Computed values

revPBE+D3 predicts that rhombohedral BiFeO3 (space group R3c, rhombohedral) has a spin moment of Fe of 3.49 μB. Measurements on it find an ordered moment of 3.8 μB (for Fe, approximate).

G₀W₀@PBE gives marcasite-type OsP2 (space group Pnnm, orthorhombic) (on the r2SCAN structure) a computed least direct gap of 1.44 eV.

HSE06+D3 gives tetragonal Ag1 Te2 Tl1 (space group I-4m2, tetragonal) a volume of 27 Å³ per atom. In the lab, it shows a volume of 29.23 Å³/atom (diffraction).

AM05 gives monoclinic C1 O3 Rb2 (space group P21/c, monoclinic) a computed band gap of 3.4 eV.